We ran HSE06@PBE on PbGe₃Si₂N₈ (space group Pm) and found that its theoretical minimum direct energy gap is 2.452 eV.
When ordered Ga₀.₃₇₅Al₀.₆₂₅N (space group P3m1) (P3m1 site ordering, fraction of unlike pairs = 25%) is calculated with HSE06@PBE, the theoretical minimum direct energy gap is 4.245 eV.
When As₂STe₂ (space group R3m) is calculated with LDA, the theoretical minimum direct energy gap is 0.295 eV.
We ran HSE06@PBE on PdSe2O5 (space group C2/c) (-3% biaxial strain in the (010) plane) and found that its theoretical minimum direct energy gap is 2.361 eV.
We ran HSE06 on Pd₃Rb₂Se₄ (space group Fddd) (uniaxial ε_[010] = +1%, ε⊥ = 0) and found that its theoretical minimum direct energy gap is 1.890 eV.
When zinc-blende AlP (space group F-43m) is calculated with GW (G0W0@PBE), the theoretical minimum direct energy gap is 4.117 eV. As measured, it has a smallest direct gap of 3.62 eV (experimental value from Madelung's handbook).
We ran GGA-PBEsol on stishovite (silica) and found that its theoretical minimum direct energy gap is 5.015 eV. Experiment gives it an optical gap of 8.75 eV (single crystal, 290 K, optical absorption threshold).
When rutile MgF2 (space group P42/mnm) (-2.4% biaxial strain in the (001) plane) is calculated with HSE06@PBE, the theoretical minimum direct energy gap is 9.504 eV. As measured, unstrained MgF2 (P42/mnm) has a band gap of 12.2 eV.
We ran GW (G0W0@PBE) on GeSi₅C₆ (space group P31m) (biaxial ε∥ = -0.5%, (101̄0) plane) and found that its theoretical minimum direct energy gap is 3.156 eV.
When Hf2SnTiO8 (space group I-42m) is calculated with HSE06, the theoretical minimum direct energy gap is 3.790 eV.
When BN (space group P-6m2) is calculated with vdW-DF, the theoretical minimum direct energy gap is 4.476 eV. In the lab, BN (hexagonal layered, P63/mmc) shows a smallest direct gap of 6.36 eV (film, 300 K, photocurrent excitation spectroscopy).
We ran HSE06@PBE on Ga₃In₂P₂As₃ (space group Cm) (biaxial ε∥ = +1.5%, (010) plane) and found that its theoretical minimum direct energy gap is 0.933 eV.
When ordered Sc₀.₈In₀.₂N (space group C2/m) is calculated with GGA-PBE, the theoretical minimum direct energy gap is 1.358 eV.
We ran GGA-PBE on a 2D slab of Zr₂TiS₆ (uniaxial strain of +2.4% in the sheet plane, transverse to the shortest primitive vector, no Poisson relaxation) and found that its theoretical minimum direct energy gap is 0.679 eV.
When GaAlCu₂O₄ (space group P3̄m1) (biaxial ε∥ = -1.6%, (101̄0) plane) is calculated with GGA-PBE, the theoretical minimum direct energy gap is 2.100 eV.
When Pd₃Rb₂Te₄ (space group Fddd) (uniaxial ε_[100] = +3%, ε⊥ = 0) is calculated with GGA-PBE, the theoretical minimum direct energy gap is 0.738 eV.